When Tl2SrTa2O7 in I4/mmm is calculated with r²SCAN, the volume is 15 Å³/atom. We ran HSE on orthorhombic TlZnAsS₃ in Cmce and found that its calculated least direct gap is 2.58 eV. When hexagonal Fe₆SiP₂ in P6̄2m is calculated with r²SCAN, the density is 6.88 g/cm³, the energy above competing phases is 56 meV/atom, the cohesive energy is 4.62 eV/atom and the states at Fermi level is 0.64 per eV per atom. When a (001) slab of orthorhombic BaYPb in Pnma is calculated with GGA-PBE, the surface energy is 0.5 J/m2. When orthorhombic sodium magnesium hydride in Pnma is calculated with r²SCAN, the density is 1.52 g/cm³, the energy above competing phases is -16 meV/atom and the cohesive energy is 2.26 eV/atom. When Ti5Ga3 in P63/mcm is calculated with r²SCAN, the volume is 16 Å³/atom. In the lab, Ti5Ga3 (P63/mcm) shows a volume of 16.55 Å³/atom (diffraction). We ran r²SCAN on tetragonal Sr₂BeGe₂O₇ in P4̄2₁m and found that its formation energy is -2.6 eV/atom. We ran PBE (five facets) on TiC (B₁) under conditions of carbon richness 0 and found that its share of the leading facets is 61.7 %, its mean work function is 4.59 eV and its mean surface stress is 1.50 N/m. When rhombohedral InAcI in R3̄m is calculated with r2SCAN+rVV10, the formation energy is -1.2 eV/atom. We ran r²SCAN on H in an interstitial position in tetragonal LaEuPd₆ in P4/mmm and found that its binding energy of one added H atom is 0.35 eV, its volume that one added H atom takes up is 3.4 Å³ and its change of the cell's net moment with one H atom added is 0.01 μB. We ran r²SCAN on monoclinic Li₅O₂(OH) in P2₁/m and found that its net magnetic moment is 0.0 μB/atom. When the (001) surface of matlockite (PbClF) in P4/nmm is calculated with HSE06, with the vacuum from r2SCAN+rVV10, the ionisation energy by HSE06 is 8.13 eV and the electron affinity by HSE06 at the most stable face is 3.58 eV. We ran r2SCAN+rVV10 on Y(TeO3)F in P21/m and found that its net magnetic moment is 0.0 μB/atom. When a (100) slab of NaCl-type lanthanum monoxide is calculated with r2SCAN+rVV10, the work function is 2.7 eV. When a (111̄) slab of monoclinic AcThB₂C₂ in P2/m is calculated with r²SCAN, the work function is 2.4 eV. We ran PBEsol on AlN: AlN with 2 C and 1 H added, structure 8d7bd6 and found that its energy from the start is 0.30 eV. We ran r2SCAN+rVV10 on trigonal CeThN₃H in P3m1 and found that its net magnetic moment is 0.0 μB/atom. When rhombohedral NaBH₃ in R3̄m is calculated with r²SCAN, the volume is 9 Å³/atom. When rhombohedral PaTe in R3̄m is calculated with r²SCAN, the density is 9.90 g/cm³, the energy above competing phases is 52 meV/atom, the cohesive energy is 5.11 eV/atom and the states at Fermi level is 0.99 per eV per atom. We ran r²SCAN on tetragonal MgMnSi in P4/nmm and found that its net magnetic moment is 0.0 μB/atom. We ran r²SCAN on Nb3Os2CuSn3 in Imm2 and found that its density is 10.13 g/cm³, its energy above competing phases is -2 meV/atom and its cohesive energy is 5.63 eV/atom. When orthorhombic As₂Se in Cmcm is calculated with r2SCAN+D4, the net magnetic moment is 0.0 μB/atom. When cubic LaLuMg₂ in Fm3̄m is calculated with r²SCAN, the density is 5.27 g/cm³, the energy above competing phases is 30 meV/atom, the cohesive energy is 3.00 eV/atom and the states at Fermi level is 1.04 per eV per atom. When interstitial H in LaPd3 in P63/mmc is calculated with r²SCAN, the binding energy of one added H atom is 0.51 eV, the volume that one added H atom takes up is 3.8 Å³ and the change of the cell's net moment with one H atom added is 0.00 μB.